DFT results

DFT (r2SCAN) predicts that hcp Tc in P63/mmc (no spin) has a heat of formation of 0.00 eV/atom. DFT-PBEsol predicts that Sn3WO6 in C2/c, no. 15 has a heat of formation of -1.67 eV/atom. DFT (r2SCAN) gives Pt4Cu3Ga in I4/mmm a heat of formation of -0.35 eV/atom. DFT (r2SCAN) predicts that ScTaC in R-3m, no. 166 has a heat of formation of -0.53 eV/atom. r2SCAN+rVV10 predicts that RbK2VSe3S in Pnma, no. 62 has a heat of formation of -1.31 eV/atom. DFT (r2SCAN) gives Lu6Y6Ni2CuGa3Ge6 in Pm, no. 6 a heat of formation of -0.77 eV/atom. DFT (r2SCAN) gives Co7Si18 in R-3m a heat of formation of -0.30 eV/atom. r2SCAN+rVV10 predicts that BeAlZr2Te2 in Amm2, no. 38 has a heat of formation of -0.68 eV/atom. r2SCAN+rVV10 predicts that Be6BPO4N4 in Pnma, no. 62 has a heat of formation of -2.11 eV/atom. DFT (r2SCAN) predicts that Sc2TaSn2N2 in P-6m2 has a heat of formation of -1.09 eV/atom. DFT (r2SCAN) gives LuRuAl in Cmcm, no. 63 a heat of formation of -0.63 eV/atom. DFT (r2SCAN) gives CsLuSi4Te10 in I-4, no. 82 a heat of formation of -0.41 eV/atom. r2SCAN+rVV10 predicts that BaLuGaSe4 in Pnma has a heat of formation of -1.68 eV/atom. DFT (r2SCAN) predicts that TiCuAl2 in P4/mmm has a heat of formation of -0.41 eV/atom. DFT (r2SCAN) gives Cd5ZnO6 in C2/m a heat of formation of -1.28 eV/atom. r2SCAN+U gives Ca10CoCr9O40 in I-4m2, no. 119 a heat of formation of -2.34 eV/atom. DFT (r2SCAN) gives Sr2P7Br in P213 a heat of formation of -0.86 eV/atom. r2SCANh gives Sr5CaCu12Si6Se24 in C2, no. 5 a heat of formation of -0.89 eV/atom. DFT (r2SCAN) gives TlSc23Se24S24 in P1, no. 1 a heat of formation of -1.63 eV/atom. HSEsol predicts that Ag2MgSiSe4 in I-42m has a heat of formation of -0.62 eV/atom. r2SCAN+rVV10 predicts that silicon diselenide in Fdd2, no. 43 has a heat of formation of -0.49 eV/atom. In the lab, SiSe2 (Ibam) shows a formation enthalpy of -180 kJ/mol (298 K, thermochemical tables). DFT (r2SCAN) predicts that KGd(CO3)2 in C2/c, no. 15 has a heat of formation of -2.29 eV/atom. DFT (r2SCAN) gives KHf4Ta5C8Sb2 in R-3m, no. 166 a heat of formation of -0.74 eV/atom. r2SCAN+rVV10 predicts that Mo9S2 in I4/mmm, no. 139 has a heat of formation of -0.13 eV/atom.